DFT results

Within r2SCAN, PtGeAs in F-43m is found to have a lowest zone-centre optic mode frequency (negative when imaginary) of 155.6 1/cm.

molybdenum sulfoselenide in No. 164 was studied in GFN1-xTB (tight binding) (remark: doubtful: it relaxed to a cell whose proportions differ from the given one's by over 8%), where its calculated E_g^dir equals 0.602 eV.

Within r2SCAN, delta-Al3Ni2 is found to have a mean atomic volume of 13.5 Å^3/atom.

the sodium manganese indium telluride NaMn2InTe4 in No. 121 was studied in PBE+U, where its magnetic moment per atom equals 0.00 μ_B/atom.

Within PBEsol, the magnesium zinc telluride MgZn3Te4 in No. 121 (uniaxial strain ε = +0.8% along [110]) is found to have a strain energy per atom of 0.285 meV per atom and a longitudinal stress in uniaxial tension (+) or compression (−) of 0.426 GPa.

Within PBE, IrCo2 intermetallic in No. 164 (uniaxial strain ε = +2.4% along [0001]) (remark: not the ground state) is found to have a magnetic moment per atom of 1.17 μ_B/atom.

Within PBEsol, the tantalum niobium phosphide TaNbP2 in No. 44 is found to have a mean atomic volume of 15.5 Å^3/atom.

the barium titanium tin oxide Ba2TiSnO6 in No. 25 (-1.2% biaxial strain parallel to (100)) was studied in MACE-MPA-0 (machine-learned potential), where its mean atomic volume equals 13.8 Å^3/atom.

the calcium palladium cobalt arsenide CaPdCoAs2 in No. 115 was studied in r2SCAN, where its magnetic moment per atom equals 0.00 μ_B/atom.

Al2PCl in No. 187 (cell parameters taken from Ga2PCl) was studied in LDA, where its calculated E_g^dir equals 0.704 eV.

Within SCAN, SrPb3 intermetallic in No. 221 (+3% biaxial strain parallel to (111), zero out-of-plane strain) (remark: doubtful) is found to have a Fermi-surface average of v_F of 5.179 10⁵ m/s.

Within PBEsol, a 2D form of copper tungsten sulfide (+2% in-plane uniaxial strain perpendicular to the shortest lattice vector) is found to have an electron affinity (EA) of 4.15 eV.

A 2D form of molybdenum rhenium sulfide MoReS4 (under an in-plane biaxial strain of +6%) was studied in MACE-MPA-0 (machine-learned potential), where its strain energy per atom equals 115.9 meV per atom and its average in-plane stress σ_2D (+ tensile, − compressive) equals 8.772 N/m.

the barium tin oxide BaSnO2 in No. 129 (cell parameters taken from PbSnO2) was studied in HSE06@PBE, where its calculated band gap equals 1.60 eV.

GaInSbAs in No. 160 was studied in PBEsol, where its calculated band gap equals 0.00 eV.

Within PBEsol, TiTaNi2Al4 in Pmm2 (+1.5% shear strain between [001] and [010]) is found to have a calculated band gap of 0.00 eV.

A 2D form of antimony tritelluride (under an in-plane biaxial strain of +3%) was studied in LDA, where its VBM depth below vacuum equals 5.36 eV.

the bismuth aluminum oxide BiAlO3 in No. 99 was studied in MACE-MPA-0 (machine-learned potential) (remark: doubtful: it includes the strain energy of another functional's geometry), where its formation energy from the elements equals -2.24 eV/atom.

Within PBEsol, HfY2SiO7 in No. 8 is found to have a formation energy from the elements of -3.37 eV/atom.

When unstrained GaN (P63mc) is measured, the volume is 11.52 Å³/atom (diffraction). zinc-blende GaN in F-43m (+1.6% biaxial strain in the (001) plane) was studied in Stillinger-Weber (force field), where its mean atomic volume equals 11.7 Å^3/atom.

the sodium nickel chromium oxide Na3Ni3CrO8 in No. 166 was studied in r2SCAN, where its maximum local spin moment equals 2.150 Bohr magnetons.

Mn5Co4Pd intermetallic in No. 83 was studied in PBEsol, where its formation energy from the elements equals 0.04 eV/atom.

As measured, unstrained Nd2NiO4 (K2MgF4 type, I4/mmm) has a = 3.81, c = 12.31 Å. Within PBEsol, the neodymium nickel oxide Nd2NiO4 in No. 139 (+2% biaxial strain parallel to (110)) is found to have a unit-cell parameter a of 3.846 angstrom, a cell length c of 12.10 angstrom, a volumetric mass density of 7.633 g/cm3, an average nearest-neighbour interatomic distance of 2.137 angstrom, a distance from nickel to the closest atom in its first coordination shell of 1.923 angstrom and a distance from Ni to its farthest first-shell neighbor of 1.923 angstrom.

Within PBE, Al3B4N6P in No. 44 (+1% biaxial strain parallel to (100)) is found to have a mean atomic volume of 8.7 Å^3/atom.

Within PBEsol, the lutetium scandium aluminum oxide Lu2ScAlO6 in No. 123 is found to have a lowest zone-centre optic mode frequency (negative when imaginary) of -330.0 1/cm.

Within r2SCAN+rVV10, Ga3InTe2Se2 in No. 156 is found to have a hole effective mass (harmonic mean over directions) of 0.181 m_e.

Hg6S4SeTe in No. 156 was studied in MACE-MPA-0 (machine-learned potential), where its G_VRH equals 13.16 GPa, its E_Hill equals 35.73 GPa, its second-order elastic constant C11 equals 59.37 GPa, its second-order elastic constant C12 equals 34.81 GPa, its second-order elastic constant C13 equals 28.93 GPa and its second-order elastic constant C33 equals 72.31 GPa.

Experimentally, LiNbO3 (R3c) has a band gap of 3.95 eV (optical absorption). lithium metaniobate in No. 99 was studied in HSE06@PBE (remark: doubtful: the cells may differ in a second way, such as a distortion that only some of them made, so their differences needn't come from the stated change), where its calculated band gap equals 3.85 eV.

In experiments on SiC (F-43m), the smallest direct gap is 6.0 eV (cubic, 300 K). zinc-blende carborundum was studied in PBEsol, where its calculated E_g^dir equals 4.476 eV.

Measurements on unstrained Ba4Ta2O9 (P63/m) find a volume of 17.83 Å³/atom (diffraction). the barium tantalum oxide Ba4Ta2O9 in No. 176 (-2.4% biaxial strain parallel to (0001)) was studied in PET-OMAD-S (machine-learned potential), where its mean atomic volume equals 17.1 Å^3/atom.

the zirconium tungsten molybdenum nitride Zr2WMoN4 in No. 8 (+1% biaxial strain parallel to (001), zero out-of-plane strain) was studied in r2SCAN, where its density of electronic states g(E) within roughly 0.2 eV on either side of the Fermi level equals 0.286 states/eV per atom, its strain energy per atom equals 4.827 meV per atom and its direction-averaged in-plane stress σ_ip (positive for tension) equals 7.112 GPa.

NiAgIn4 intermetallic in No. 97 was studied in PBE, where its formation energy from the elements equals -0.03 eV/atom.